r2SCAN+SOC gives orthorhombic La2PtPd2(010) surface [Immm] (slab thickness = 13.3 Å) a WF of 3.5 eV.
DFT (LDA) predicts that tetragonal Mg2Rh2Al(100) surface [P4/mbm] (slab thickness = 12.6 Å) has a density of states N(E) averaged over approximately EF ± 0.2 eV of 0.430 states/eV per atom.
DFT (PBEsol) gives tetragonal NbPd2Al3(101) surface [P4/mmm] (slab thickness = 14.1 Å) a density of states N(E) averaged over approximately EF ± 0.2 eV of 0.400 states/eV per atom.
DFT (PBEsol) gives tetragonal ZrTa2N(100) surface [P4/nmm] (slab thickness = 8.2 Å) an E_surf of 2.7 J/m^2.
SG4 gives orthorhombic Zr2AgAuZn4 [Amm2] a density of states N(E) averaged over approximately EF ± 0.4 eV of 0.495 states/eV per atom.
DFT (PBEsol) predicts that triclinic ordered MoS0.75Te1.25 [P1] has a theoretical widest band gap in the vicinity of the Fermi level of 0.276 eV and a theoretical gap between the highest occupied and lowest unoccupied levels of 0.276 eV.
MACE-MPA-0 (machine-learned potential) predicts that the neutral indium vacancy in orthorhombic CaZnIn [Pnma] (24-atom supercell, elemental reference states) has an energy of formation of 1.5 eV.
HISS predicts that the (11-20) surface of MoNiCu [P-6m2] (4.1 Å film) has a density of states N(E) averaged over approximately EF ± 0.2 eV of 0.692 states/eV per atom.
HSE06+D3(BJ) predicts that the neutral tungsten vacancy (site 3 of 3) in monoclinic W3MoSe7Te [Pm] (24 atoms/cell) has a theoretical widest band gap in the vicinity of the Fermi level of 0.234 eV and a theoretical gap between the highest occupied and lowest unoccupied levels of 0.234 eV.
SOGGA predicts that the (100) surface of In3Ga2As3Sb2 [Imm2] (4.3 Å film) has a theoretical bandgap energy of 0.6 eV.
hybrid DFT (HSE06) predicts that PtRh2S4 [I41/amd] (remark: doubtful: it relaxed to a cell whose proportions differ from the given one's by over 8%) has a density of states N(E) averaged over approximately EF ± 0.4 eV of 0.146 states/eV per atom.
DFT (r2SCAN) predicts that pyrite-type MgTe2 [Pa-3] has a volume of 30 Å^3/atom. Experimentally, it has a volume of 28.89 Å³/atom (diffraction).
PET-OMat-S (machine-learned potential) predicts that a substitutional manganese impurity at the iridium site in monoclinic Y2IrSi2 [C2/m] (1 out of 6) has an energy of substitution of 1.3 eV.
r2SCAN+D3(BJ) predicts that orthorhombic BaP2O4H4 [Ccce] has a lattice parameter along the a axis of 6.271 Å, a b of 15.04 Å and a lattice parameter c of 6.135 Å. In the lab, BaP2O4H4 (Ccce) shows a = 6.239, b = 15.584, c = 6.173 Å (296 K, diffraction, on the paper's own axes).
rev-vdW-DF2 predicts that a 2D slab of rhombohedral SiSb2Te4 [R-3m] (1 ML) has an ionization potential (IP) of 4.9 eV.
DFT (PBEsol) gives a substitutional bromine impurity at the iodine site in a sheet of thorium nitride iodide (with 25% bromine) an ionization potential (IP) of 5.9 eV.
DFT (LDA) predicts that MAX-phase Ti2GaC(10-10) surface (slab thickness = 10.5 Å) has a density of states N(E) averaged over approximately EF ± 0.2 eV of 0.663 states/eV per atom.
PET-MAD-S 1.6 (machine-learned potential) gives Ga5ScN6 [C2/m] a volume of 10 Å^3/atom.
DFT (PBEsol) predicts that cubic NbNiCuAl [F-43m] has a softest optical mode frequency at q = 0 (negative if unstable) of 139.1 1/cm.
DFT (r2SCAN) predicts that a substitutional magnesium impurity at the molybdenum site (15-fold site) in monoclinic pentamolybdenum trisilicide [C2/c] (1 out of 20) has a lattice parameter along the a axis of 10.82 Å, a b of 9.650 Å, a lattice parameter c of 4.917 Å, a ⟨d⟩ from the doped site to its 15 NNs of 2.893 Å and a relative variation of the volume per atom of 0.591 %.
DFT (PBEsol) gives a substitutional antimony impurity at the silicon site (site 3 of 3) in monoclinic Ti3Ta3Si4 [C2] (1 out of 12) a density of states N(E) averaged over approximately EF ± 0.4 eV of 0.387 states/eV per atom.
hybrid DFT (HSE06) predicts that the neutral aluminum vacancy (next to 9 Al, 2 La and 1 Rh) in triclinic LaRhAl11 [P-1] (26 atoms/cell) has a density of states N(E) averaged over approximately EF ± 0.4 eV of 0.324 states/eV per atom.
PET-OMat-S (machine-learned potential) gives tetragonal NbSn2(001) surface [I4/mmm] (slab thickness = 18.5 Å) an E_surf of 0.8 J/m^2.
vdW-DF-cx gives Cu substituting for Si in B20 CoSi [P213] (1 in 16) (remark: doubtful: it includes the strain energy of another functional's geometry) an energy of substitution of 1.9 eV.
SevenNet-l3i5 (machine-learned potential) gives trigonal PtCoGe [P3m1] a bulk elastic modulus of 168 GPa.
DFT (PBEsol) gives the neutral silicon vacancy in cubic La4Si3 [I-43d] (La-rich limit, 28-atom supercell) an energy of formation of 0.3 eV.
hybrid DFT (HSE06) predicts that a substitutional zinc impurity at the iron site in tetragonal ZrTiFe2Ir2Al2 [P-4m2] (1 out of 8) (remark: doubtful: it includes the strain energy of another functional's geometry) has an energy of substitution of 0.0 eV.
DFT (PBEsol) gives a substitutional gallium impurity at the mercury site in monoclinic Cu2HgGeS3Se [Cm] (1 out of 4) (remark: doubtful) a total spin moment per cell of 0.136 Bohr magnetons and a maximum spin magnetic moment on a single atom of 0.017 Bohr magnetons.
vdW-DF2 gives the neutral tungsten vacancy in rhombohedral Zr3WC4 [R-3m] (32-atom supercell, elemental reference states) (remark: doubtful: it includes the strain energy of another functional's geometry) an energy of formation of 3.1 eV.
B1WC predicts that a neutral indium-on-antimony antisite (next to 4 In) in orthorhombic In3AlAs2Sb2 [Pmm2] (32 atoms/cell) has a maximum spin magnetic moment on a single atom of 0.000 Bohr magnetons.
r2SCAN+D3(BJ) predicts that Zr substituting for Ta in KTaO3 [Pm-3m] (1 in 8) (remark: doubtful) has a total spin moment per cell of 0.333 Bohr magnetons and a maximum spin magnetic moment on a single atom of 0.032 Bohr magnetons.
PET-OMat-S (machine-learned potential) gives the (10-11) surface of LaY4Al2 [R-3m] (9.0 Å film) an E_surf of 1.0 J/m^2.